DFT results

PbHf7Zr8O32 [I-42m] | hybrid DFT (HSE06) | calculated band gap including spin-orbit coupling 4.24 eV
lambda-tantala [Pbam] | hybrid DFT (HSE06) | calculated E_g^dir 3.77 eV | density ρ 8.53 g cm⁻³ | energy relative to competing phases 32 meV/atom [experimental value: Ta2O5 (Amm2): band gap = 4.0 eV (powder, diffuse reflectance); Ta2O5 (orthorhombic): density = 8.02 g/cm³ (theoretical density)]
MoNi2Ta3 [Fmm2] | DFT (r2SCAN) | bulk modulus K 240 GPa
perovskite strontium hafnium sulfide [Pnma] | r²SCAN+rVV10 | V/N 23 A^3/atom
La3LiS7Si [P6_3], (20-21) surface plane | DFT (r2SCAN) | E_surf 0.7 J/m2
TiTa5Re10N24 [C2/m] | DFT (PBEsol) | shear elastic modulus 149 GPa | elastic modulus (E) 375 GPa
Mn2ScTaO6 [R3] | r²SCAN+U | V/N 12 A^3/atom
Br4GeI2Zn [C2/c] | DFT (r2SCAN) | formation energy from the elements -0.7 eV atom⁻¹
chalcopyrite cadmium germanium arsenide [I-42d] | hybrid DFT (HSE06) | calculated E_g^dir 0.52 eV | calculated band gap including spin-orbit coupling 0.46 eV [experimental value: band gap = 0.54 eV (chalcopyrite), band gap = 0.53 eV]
Ga2Nb3 [P4/mbm] | DFT (r2SCAN) | shear elastic modulus 106 GPa | elastic modulus (E) 267 GPa
beta-BiCsS2 | hybrid DFT (HSE06) | calculated E_g 2.3 eV [experimental value: band gap = 1.43 eV (β, CsSbS2 type)]
CoO6RuSr2 [P4/mbm] | DFT (PBEsol) | V/N 11 A^3/atom
Pd17Se15 [Pm-3m] | DFT-LDA | formation energy from the elements -0.3 eV atom⁻¹
Cu2O7ThTi2 [C2/m], Cu vacancy (VCu) | the study of a defect (r²SCAN, against HSE06's band edges) | mid-gap defect formation energy in the most favourable chemical-potential limit 0.23 eV
K8HfMo6O24 [P21/c] | DFT (r2SCAN) | V/N 18 A^3/atom [experimental value: volume = 17.63 Å³/atom (diffraction)]
As3Hf6Rh7Te4 [R3], (10-10) surface plane | DFT (r2SCAN) (remark: may be polar) | E_surf 1.4 J/m2